Formula; Space group; System; lab value; Method; Remark; Result
NaHFCl; R3m; (11-20) facet, thickness t = 6.1 Å; -; r2SCAN; -; electron affinity (EA) 1.45 eV
Mo2Ni3P; P63/mmc; (10-10) facet, thickness t = 12.2 Å; -; PBEsol; -; WF 4.83 eV
Al4PAs3; Amm2; neutral Al-site vacancy (VAl) (next to 3 As and 1 P), 32-atom simulation cell; -; PBEsol; -; "mean outward relaxation of the nearest neighbours around the defect -0.158 Å; max. displacement of host atoms 0.293 Å"
GaAlO3; R32; neutral interstitial H (H_i), relative to the pure elements, supercell of 40 atoms; -; PBE+D3(BJ); doubtful: it includes the strain energy of another functional's geometry; formation energy 3.49 eV
trigonal yttrium oxysulfide; -; (11-20) facet, thickness t = 3.8 Å; -; HSE06@PBE; -; electron affinity (EA) 1.86 eV
fcc gold; -; -; volume = 16.96 Å³/atom (diffraction); r2SCAN+D3(BJ); -; cell volume per atom 17.2 Å³/atom
Ta3CN2; Amm2; -; -; PBE; doubtful: it includes the strain energy of another functional's geometry; formation enthalpy -1.03 eV per atom
C54 titanium disilicide; Fddd; As on the Si site (AsSi), doped at 1 in 24, biaxially strained by +2.4% in the (001) plane; -; PBE; -; "lattice parameter along the a axis 4.919 Å; b 8.463 Å; cell length c 8.515 Å; average distance from the dopant site to its 10 nearest neighbors 2.752 Å; volumetric strain based on volume per atom 0.050 %"
TiAl4; -; slab model of the (100) surface, approx. thickness: 11 Å, orientation: {210} (parent cubic basis); -; PBEsol; -; WF 4.48 eV
aluminum nitride; -; nanosheet; -; PBE+D3(BJ); -; electron affinity (EA) 1.93 eV
BaAg2TiS4; I222; -; -; PET-OMat-S (machine-learned potential); -; bulk elastic modulus 36 GPa
iron palladium; P63/mmc; -; -; MEAM (force field); without LO-TO splitting; ω_max(Γ) 285 cm-1
Zr2TaC3; P-3m1; (10-10) facet, thickness t = 8.4 Å; -; r2SCAN; -; D(E) averaged from about 0.2 eV below to about 0.2 eV above EF 0.319 states/eV per atom
silver nitrite; Imm2; nanosheet, 2 ML; -; PBE+D3(BJ); -; computed Eg^dir 1.691 eV
WC-type tantalum nitride; -; (11-20) facet, thickness t = 7.3 Å; TaN (phase not stated): work function = 4.3 eV (film, approximate, gate metal); PBEsol; -; WF 4.47 eV
HfTiC2; R-3m; (10-10) facet, thickness t = 4.6 Å; -; LDA; -; D(E) averaged from about 0.2 eV below to about 0.2 eV above EF 0.787 states/eV per atom
MnIrB4; Pmm2; (110) surface, 7.3 Å film; -; PBE; doubtful; D(E) averaged from about 0.2 eV below to about 0.2 eV above EF 0.440 states/eV per atom
MgZnO2; R3m; (11-20) facet, thickness t = 6.5 Å; -; HSE06@PBE; -; ionization energy 7.08 eV
Zr3Si2GeN8; C2; -; -; PET-OMat-S+D3(BJ) (machine-learned potential); -; formation enthalpy -1.17 eV per atom
NaMoO2; R-3m; (11-20) facet, thickness t = 7.1 Å; -; r2SCAN; -; WF 2.36 eV
CrNbSe4; Pmn21; -; -; rev-vdW-DF2; -; cell volume per atom 21.4 Å³/atom
Si2CGe; P3m1; neutral Si-site vacancy (VSi) (site 5 of 6), 36-atom simulation cell; -; GFN1-xTB (tight binding); -; D(E) averaged from about 0.4 eV below to about 0.4 eV above EF 0.167 states/eV per atom
cubic cadmium telluride; -; (110) facet, thickness t = 4.7 Å; -; PBE; -; surface energy γ 0.16 J m⁻²
TaMoN2; Pmm2; neutral interstitial O (O_i), 32-atom simulation cell; -; PBE; -; max. displacement of host atoms 0.638 Å
MoGeSi; Pmn21; -; -; LDA; -; computed band gap Eg 0.00 eV
MgZnH4Se2O10; P-1; -; -; MACE-MPA-0 (machine-learned potential); -; cell volume per atom 11.3 Å³/atom
In7Te10; R32; I on the Te site (ITe) (site 2 of 5), substituted fraction x = 1/20; -; AM05; doubtful: it includes the strain energy of another functional's geometry; substitution energy E_sub 0.19 eV
B1 indium nitride; -; (001) facet, thickness t = 4.6 Å; -; PBEsol; -; surface energy γ 0.92 J m⁻²
boron nitride; P-6m2; Si on the N site (SiN) (site 2 of 2), substituted fraction x = 1/18; -; r2SCAN+rVV10; doubtful: it includes the strain energy of another functional's geometry; substitution energy E_sub 8.89 eV
ScMo2Ga4; I4/mmm; (101) facet, thickness t = 4.1 Å; -; PBE; -; WF 4.60 eV
TiMoC; P3m1; N on the C site (NC), substituted fraction x = 1/9; -; PET-MAD-S 1.6 (machine-learned potential); -; substitution energy E_sub -1.19 eV
In3Ga2P3As2; R3m; -; -; PBEsol; -; cell volume per atom 24.3 Å³/atom